tetragonal Sn$_{2}$Ag in #139 by GGA-PBEsol → electronic density of states near the Fermi level (within about 0.2 eV) 0.390 states/eV per atom, mean Fermi speed 9.934 10⁵ m/s
orthorhombic ZnMgSiO$_{4}$ in #74, uniaxially strained by +1.2% along [001] by rigid-ion Morse (force field) → E$_{strained}$ − E$_{unstrained}$ 0.932 meV/atom, longitudinal stress in uniaxial tension (+) or compression (−) 2.577 GPa
ZnFeO2 in P4/mmm by GGA-PBEsol → ΔH$_{f}$ -0.93 eV/atom
hexagonal gallium(III) arsenide (GaAs) in #194 by rSCAN → theoretical band gap 0.00 eV [experiment: GaAs (cubic, F-43m): band gap 1.42 eV (direct)]
HfZr2SnO8 in Amm2, +6.75% shear strain between [001] and [100] by HSE06@PBE → theoretical smallest direct gap 4.788 eV
monoclinic AlGaCu$_{3}$Ce in #10, (010) plane strained biaxially by +2.4% by LDA → E$_{strained}$ − E$_{unstrained}$ 11.17 meV/atom, mean in-plane stress σ$_{∥}$ (positive = tensile) 4.606 GPa
monoclinic sodium chromium pyrophosphate (NaCrP$_{2}$O$_{7}$) in #4 by PBE+U → ΔH$_{f}$ -2.66 eV/atom
tetragonal palladium (Pd) in #139 by GGA-PBEsol → ρ 12.05 g cm⁻³, average nearest-neighbor distance 2.681 angstrom, lattice parameter a 3.224 angstrom, unit-cell edge length c 2.821 angstrom, shortest Pd nearest-neighbor distance 2.681 angstrom [experiment: Pd (cubic, Fm-3m): density 12 g/cm³ (293 K)]
trigonal GaAlCu$_{2}$O$_{4}$ in #164 by GGA-PBEsol (remark: doubtful) → orientationally averaged effective hole mass (harmonic average) 4.064 mₑ
D022 Ni$_{3}$V, at a pressure of 4 GPa by MACE-MPA-0 (machine-learned potential) → atomic volume 11.1 Å³/atom [experiment: Ni3V (I4/mmm) at ambient pressure: volume 11.31 Å³/atom (diffraction)]
cubic PtMnAs in #216 by GGA-PBE → ΔH$_{f}$ -0.35 eV/atom
GeSi11 in C2 by PET-OMAD-S (machine-learned potential) → modulus of rigidity (Hill average) 49.90 GPa, Hill Young's modulus E$_{H}$ 125.4 GPa, ν$_{H}$ 0.257, empirical-model Hv 7.534 GPa, longitudinal sound speed in the polycrystalline material 7.644 km s⁻¹, transverse elastic wave velocity in the polycrystal 4.372 km s⁻¹